Crystal	Space group	Case	Method	Remark	Result	measured
Ta5CN4	P-6m2	neutral point defect V_{C}, 40-atom cell, chemical potentials of the pure elements	DFT-PBEsol	-	defect formation energy 2.22 eV	-
AuCu3	Pmmm	-	DFT-PBEsol	-	energy of formation -0.02 eV/atom	AuCu3 (Pm-3m): formation enthalpy = -29 kJ/mol (320 K)
Hf3Rh4In	R-3m	neutral point defect Hf_{Rh} (8-fold site), 32-atom cell, chemical potentials of the pure elements	AM05	doubtful: it includes the strain energy of another functional's geometry	defect formation energy 2.38 eV	-
TaMo	P4mm	neutral point defect V_{Ta} (next to 8 Mo), 24-site supercell	DFT-HSE06	-	density of states within about 0.4 eV of the Fermi level 0.668 states/eV per atom	-
ordered Hg0.6Zn0.4Te	Imm2	(100) surface, 8.9 Å thick	DFT-PBEsol	-	surface energy 0.22 J/m2	-
Ti5Ni7	P-3m1	-	PET-OMat-S (machine-learned potential)	-	elastic constant C44 46.58 GPa; Poisson's ratio (Hill average) 0.317; longitudinal speed of sound in a polycrystal 6.105 km/s; transverse speed of sound in a polycrystal 3.163 km/s; elastic Debye temperature 447.6 K	-
InGa2Al2P5	I-4m2	(100) surface, 3.9 Å film	DFT (LDA)	doubtful: it includes the strain energy of another functional's geometry	surface energy 0.80 J/m2	-
ordered In0.25Al0.75P0.5As0.5	P1	point defect Sb_{P} (next to 3 Al and 1 In), substituted fraction x = 1/12	DFT-r2SCAN	-	substitution energy 0.99 eV	-
MgTi3O6	R-3	(11-20) surface, 7.7 Å film	DFT-PBEsol	-	electron affinity 3.93 eV	-
Ir14PtAl3	Cmmm	middle one of the dopant pairs	DFT-r2SCAN	-	lattice constant a 11.53 Å; lattice constant b 11.61 Å; lattice constant c 7.630 Å; shortest distance between the two Pt atoms 3.815 Å	-
AlBiO4	Cmmm	(100) surface, 9.7 Å film	HISS+SOC	-	work function 8.00 eV	-
HfZr2NbN4	R3m	-	DFT-PBEsol	without LO-TO splitting	top optical phonon 542 cm-1	-
Pt3AgGa2	P4/mmm	(110) surface, 6.1 Å thick	DFT-PBEsol	-	density of states within about 0.2 eV of the Fermi level 0.346 states/eV per atom	-
Mg4SnSb	P4/mmm	-	DFT-HSE06	doubtful: it includes the strain energy of another functional's geometry	energy of formation -0.24 eV/atom	-
Ca2RhZn3	P6_3/mmc	(10-10) surface, 13.8 Å thick	DFT-r2SCAN	-	mean distance to the nearest neighbour 2.760 Å; distance between the film's outermost nuclei 12.61 Å; shortest distance between two atoms 2.526 Å	-
InAl4AsSb3P	Cm	-	PET-OMat-S (machine-learned potential)	-	longitudinal speed of sound in a polycrystal 4.753 km/s; transverse speed of sound in a polycrystal 2.698 km/s; elastic Debye temperature 294.6 K	-
Ga2AlP3	P3m1	neutral point defect V_{Al} (site 1 of 2), 36-atom cell, chemical potentials of the pure elements	DFT-PBEsol	-	defect formation energy 4.77 eV	-
TiTaNb6	Amm2	neutral point defect V_{Ta}, 32-atom cell, chemical potentials of the pure elements	r2SCAN+SOC	doubtful: it includes the strain energy of another functional's geometry	defect formation energy 2.53 eV	-
BaIrGaO6	P312	neutral point defect H_{i}, 27-atom cell, chemical potentials of the pure elements	SevenNet-0 (machine-learned potential)	-	defect formation energy -1.60 eV	-
GeO2	I-4	point defect N_{O} (site 2 of 2), substituted fraction x = 1/24	DFT-PBEsol	-	substitution energy 4.72 eV	-
Ge13C	I-4m2	-	N12	-	density of states within about 0.4 eV of the Fermi level 0.088 states/eV per atom	-
MgAg8Sn2	C2/m	(110) surface, 3.9 Å film	DFT-HSE06	-	calculated band gap 0.00 eV	-
CaCO3	P-1	-	DFT-PBEsol	-	energy of formation -2.34 eV/atom	CaCO3 (phase not stated): formation enthalpy = -1207.1 kJ/mol (298 K, polymorph not named, listed separately from calcite)
Cd3Zn2S5	-	(100) film, about 8 Å thick ({110} on the underlying cubic axes), with Te for the outermost S	DFT-PBEsol	-	mean distance to the nearest neighbour 2.420 Å; height between the outermost atoms 7.454 Å; distance from a replaced site to the nearest atom of the rest of the film 2.531 Å	-
TiTaNbMo6	P312	-	DFT-PBEsol	-	volume 15.8 Å³/atom	-
InGa2TeSe2	P1	neutral point defect V_{In} (next to 1 Ga and 3 Se), 36-atom cell, chemical potentials of the pure elements	DFT (LDA)	doubtful: it includes the strain energy of another functional's geometry	defect formation energy 2.64 eV	-
VMoTaO6	P-421m	(100) surface, 4.8 Å film	DFT-HSE06	-	net moment 0.22 μB/atom	-
CoSb2-type RhP2	-	(100) surface, 15.8 Å thick	rSCAN	-	electron affinity 5.28 eV	-
YAgCuIn	F-43m	-	DFT-PBEsol	-	density of states within about 0.4 eV of the Fermi level 0.368 states/eV per atom	-
TiVO3	R3c	-	DFT-r2SCAN	not the ground state	net moment 0.60 μB/atom	-
Ga2AlAsSb2	P1	-	DFT-PBEsol	-	calculated band gap 0.24 eV	-
Hf3TiN4Se2	Cm	-	DFT-HSE06	-	hole mass (harmonic mean over directions) 0.470 m_e	-